Computed values

Calculations on CdZn3S2Se2 [No. 156] (at p = 4 GPa) with PBE yield a ΔV/V_0 of -5.955 %.
With PBEsol, we obtain for MgZnO2 [R-3m] (+1% uniaxial strain along [1-100]) a c of 14.59 Å, a density of 5.270 g/cm³, a mean nearest-neighbour (NN) spacing of 2.109 Å, a shortest O–X distance (X in the first shell) of 2.100 Å, a maximum first-shell O–neighbour separation r_max of 2.163 Å and a mean strain normal to the load axis of -0.261 %.
With HSE06@PBE, we obtain for In2GaAlO6 [No. 146] (+2.25% [0001] uniaxial strain) a calculated minimum direct energy gap of 3.449 eV.
With LDA, we obtain for MoReS4 [No. 187] a mean atomic volume of 16 Å^3/atom.
With PBE, we obtain for Ni4AgCuSn2 [No. 123] (under biaxial strain of -3% in the (100) plane) a near-Fermi-level density of states (DOS, window half-width ≈ 0.2 eV) of 0.561 states/eV per atom, a strain energy per atom of 20.13 meV atom⁻¹ and a mean in-plane stress σ_∥ (positive = tensile) of -8.132 GPa.
Calculations on ordered Si0.5Ge0.5 [No. 12] with PBEsol yield a calculated minimum direct energy gap of 0.387 eV.
With PBEsol, we obtain for Y2Sc3In2N7 [R3m] (-1% biaxial strain in the (0001) plane) a cell parameter a of 3.264 Å, a c of 55.87 Å, a density of 6.187 g/cm³, a mean nearest-neighbour (NN) spacing of 2.282 Å, a shortest In–X distance (X in the first shell) of 2.313 Å and a maximum first-shell In–neighbour separation r_max of 2.329 Å.
Calculations on cubic lead(II) titanate [No. 221] with PBEsol+U yield a calculated bandgap of 2.0 eV.
Calculations on CuGe2SnO5 [No. 156] (+1.5% [1-100] uniaxial strain) with rev-vdW-DF2 yield a mean strain normal to the load axis of -0.630 %.
With WC, we obtain for alpha-PbO2-type magnesium dihydride a mean atomic volume of 10 Å^3/atom. In experiments on MgH2 (P42/mnm), the volume is 10.27 Å³/atom (diffraction).
Calculations on Cu2InGaO4 [No. 164] (under biaxial strain of +2.4% in the (0001) plane) with PBE (remark: without LO-TO splitting) yield a top zone-centre optical mode of 683 cm^-1.
Calculations on ordered Hg0.5Zn0.5Se [No. 156] (at p = 1.5 GPa) with PBE yield a ΔV/V_0 of -2.881 %.
With r2SCAN, we obtain for RuCo2Si6 [Immm] (at 10 GPa) a mean atomic volume of 13 Å^3/atom.
Calculations on ordered AlP0.5As0.5 [No. 156] with PBEsol yield a mean atomic volume of 22 Å^3/atom.
Calculations on a freestanding sheet of ZrSSe (in-plane strain: +3%, biaxial) with GFN1-xTB (tight binding) (remark: without LO-TO splitting) yield a top zone-centre optical mode of 251 cm^-1.
With LDA, we obtain for Hf2NbVO8 [No. 35] (-3% [100] uniaxial strain) a largest single-site spin moment (m_max) of 1.612 μB.